1. RhPtAgAl (#216): DFT (PBEsol) formation energy per atom -0.25 eV atom⁻¹
2. CeAu6Si2 (P4/mmm): DFT (PBEsol) formation energy per atom -0.36 eV atom⁻¹
3. Sc2Zn (#139): r2SCAN meta-GGA formation energy per atom -0.25 eV atom⁻¹
4. SrCoNiP2 (#22), F222 atomic arrangement: r2SCAN meta-GGA formation energy per atom -0.86 eV atom⁻¹
5. Pd5SnPb (#123): r2SCAN meta-GGA formation energy per atom -0.37 eV atom⁻¹
6. Sr2MgCl6 (#12): PBEsol+D3(BJ) (remark: doubtful: it includes the strain energy of another functional's geometry) formation energy per atom -2.41 eV atom⁻¹
7. Co3Ni (#139): DFT (PBEsol) formation energy per atom 0.00 eV atom⁻¹
8. Mg2CdS2Te (#156): HSE06 hybrid DFT (remark: doubtful: it includes the strain energy of another functional's geometry) formation energy per atom -1.02 eV atom⁻¹
9. Mg2SOCl2 (C2): rev-vdW-DF2 formation energy per atom -1.69 eV atom⁻¹
10. WNi3 (#123): WC (remark: doubtful: it includes the strain energy of another functional's geometry) formation energy per atom 0.03 eV atom⁻¹
11. TiZnBi (#139): r2SCAN-L formation energy per atom -0.17 eV atom⁻¹
12. BaSn2O3 (#15): r2SCAN meta-GGA formation energy per atom -2.00 eV atom⁻¹
13. YFe2NiGa4 (#166): SevenNet-l3i5 (machine-learned potential) formation energy per atom -0.34 eV atom⁻¹
14. MnGe2SSe2 (#44): HSE06 hybrid DFT (remark: doubtful: it includes the strain energy of another functional's geometry) formation energy per atom -0.42 eV atom⁻¹
15. GaSe (I4/mmm): DFT (PBEsol) formation energy per atom -0.40 eV atom⁻¹ [measured: GaSe (phase not stated): formation enthalpy -161.2 kJ/mol]
16. Cd3S2Te (#71): PET-OMAD-S (machine-learned potential) formation energy per atom -0.41 eV atom⁻¹
17. NiSi2 (#58): r2SCAN meta-GGA formation energy per atom -0.15 eV atom⁻¹ [measured: NiSi2 (Fm-3m): formation enthalpy -92.9 kJ/mol (298 K)]
18. La5Si2O12 (C2/m): HSE06 hybrid DFT formation energy per atom -3.13 eV atom⁻¹
19. Co2In2SnSb (#160): DFT-LDA formation energy per atom 0.03 eV atom⁻¹
20. CsMgBiBr6 (P-31c): PET-MAD-S 1.6 (machine-learned potential) formation energy per atom -1.55 eV atom⁻¹
21. Al5GaP5As (#1): r2SCAN meta-GGA formation energy per atom -0.69 eV atom⁻¹
22. Ag2HgSnS2Se2 (#1), P1 atomic arrangement with 67% mixed pairs: MACE-MPA-0 (machine-learned potential) formation energy per atom -0.22 eV atom⁻¹
23. Al6O (R-3m): DFT-LDA (remark: doubtful: it includes the strain energy of another functional's geometry) formation energy per atom -0.48 eV atom⁻¹
24. Ge2ZnO2Cl2 (#12): DFT-LDA (remark: doubtful: it includes the strain energy of another functional's geometry) formation energy per atom -1.33 eV atom⁻¹
25. Sr4BaS5 (I4/mmm): DFT (PBEsol) formation energy per atom -2.17 eV atom⁻¹
26. Sr2Ta2O7 (#63): r2SCAN meta-GGA formation energy per atom -3.36 eV atom⁻¹
27. MgLaNi2Al2 (#164): vdW-DF-cx (remark: doubtful: it includes the strain energy of another functional's geometry) formation energy per atom -0.36 eV atom⁻¹
28. CsGeBiI6 (P312): PET-OMat-S+D3(BJ) (machine-learned potential) (remark: doubtful: it relaxed to a cell whose proportions differ from the given one's by over 8%) formation energy per atom -0.94 eV atom⁻¹
29. Na4SrAs2 (#166): DFT (PBEsol) formation energy per atom -0.56 eV atom⁻¹
30. InGaAlP3 (I4mm): DFT (PBEsol) formation energy per atom -0.13 eV atom⁻¹
31. alpha-ThSi2-type SrSi2: LAK (remark: doubtful: it includes the strain energy of another functional's geometry) formation energy per atom -0.28 eV atom⁻¹ [measured: formation enthalpy -120.9 kJ/mol (298 K, Knudsen effusion mass spectrometry and weight loss)]
32. Pt3Co4Ni (Pm): DFT (PBEsol) formation energy per atom -0.04 eV atom⁻¹